According to HSE06 hybrid DFT, Li3Pb (space group #225) (under 3 GPa) has a calculated E_gap of 0.0 eV. At the rVV10 level, Sr2K3TlO4 (space group Cm) shows a conduction-band effective mass of 1.14 mₑ. At the r2SCAN meta-GGA level, Ca2ZnF6 (space group P-3m1) shows a volumetric mass density of 4.113 g/cc, an average nearest-neighbor distance ⟨dNN⟩ of 2.099 Å, an a-axis lattice constant of 5.685 Å, a c-axis length of 3.744 Å and an avg. NN distance at the Ca site (12 neighbors) of 2.617 Å. According to DFT (PBEsol), Mg2Mn3O8 (space group P63mc) has an a-axis lattice constant of 5.723 Å, a c-axis length of 9.266 Å, a volumetric mass density of 4.314 g/cc, an average nearest-neighbor distance ⟨dNN⟩ of 1.900 Å and an avg. distance from Mg to its 4 NNs of 2.003 Å. According to DFT (PBEsol), Cd5Cu (space group #47) has a N(E) within ~0.2 eV of EF of 0.284 states/eV per atom, a direction-averaged Drude plasma frequency of 9.241 eV and a ⟨ρλ⟩ (orientational average) of 8.561 10⁻¹⁶ Ω m². According to evGW0@PBEsol, PbBr3 (space group #12) (sheared by +1.12% between the [100] and [010] axes) has a calculated E_gap of 3.5 eV. At the HSE06 hybrid DFT level, RuSn4P4 (space group #1) shows a calculated smallest direct gap of 1.484 eV. According to r²SCAN+D3(BJ), CdSnO3 (space group #11) has a calculated smallest direct gap of 1.427 eV. Experimentally, CdSnO3 (Pnma) has a band gap of 3.0 eV (powder). According to DFT-LDA, PdCu4 (space group #87) has a V/N of 12 Å³/atom. Measurements on PdCu4 (P42/m) find a volume of 12.44 Å³/atom (diffraction). At the r2SCAN meta-GGA level, BaCdIn3 (space group #119) (uniaxially strained by +2% along [100]) (remark: without LO-TO splitting) shows a highest-frequency Γ mode without LO–TO splitting of 154 cm⁻¹. According to r2SCAN meta-GGA, BaZnO2 (space group #63) (-1% (010) biaxial strain) has a maximum distance from Zn to its first-shell neighbors of 1.999 Å and a lattice strain perpendicular to the (010) planes of 0.748 %. According to DFT (PBEsol), Sc2CuAgSe4 (space group Cm) (at 3 GPa) has a minimum optical phonon frequency ω_min at the Γ point (imaginary modes negative) of 63.34 cm⁻¹. According to r2SCAN meta-GGA, BaY2O4 (space group #63) (lattice fixed to that of BaLa2O4) has a minimum optical phonon frequency ω_min at the Γ point (imaginary modes negative) of -121.9 cm⁻¹. At the evGW0@r²SCAN level, InAlP2 (space group #160) shows a calculated smallest direct gap of 2.411 eV. In experiments on In0.5Al0.5P (zincblende random alloy, F-43m), the smallest direct gap is 2.6 eV (film, low-temperature optical absorption). According to DFT (PBEsol), Ba4Si2SeS7 (space group #1) (remark: doubtful) has a hole effective mass mh* harmonically averaged over directions of 0.588 mₑ. At the r2SCAN meta-GGA level, Ca10CuAg (space group #139) (-2.4% (110) biaxial strain) shows a V/N of 35 Å³/atom.